Computed values

| Crystal | Symmetry | System | Functional | Remark | Volume [Å³/atom] | expt. |
|---|---|---|---|---|---|---|
| CoNi6PtSi8 | Pm, monoclinic | - | GFN1-xTB (tight binding) | doubtful: it relaxed to a cell whose proportions differ from the given one's by over 8% | 13.9 | - |
| KNbO3 | Amm2 | - | DFT-PBEsol | - | 12.8 | volume = 12.94 Å³/atom (diffraction) |
| wurtzite InN | P63mc | - | revPBE+D3 | - | 15.7 | volume = 15.39 Å³/atom (diffraction) |
| LaYO3 (lanthanum yttrium oxide) | P3m1, trigonal | -2% uniaxial deformation along [0001] | MACE-MPA-0 (machine-learned potential) | - | 15.0 | - |
| CoGeMgO4 | Imma, orthorhombic | - | rigid-ion Morse (force field) | - | 10.5 | - |
| HfO8Ti2V | Cmmm, orthorhombic | +1.6% uniaxial deformation along [100] | SevenNet-0 (machine-learned potential) | - | 11.3 | - |
| TlSe (thallium monoselenide) | P63/mmc, hexagonal | hexagonal wurtzite as starting point | DFT-PBE | - | 34.2 | TlSe (I4/mcm): volume = 28.02 Å³/atom (diffraction) |
| NaMnO2 | P-1 | +0.5% uniaxial strain along [001] | DFT-PBE | - | 11.3 | unstrained NaMnO2 (C2/m): volume = 10.70 Å³/atom (diffraction) |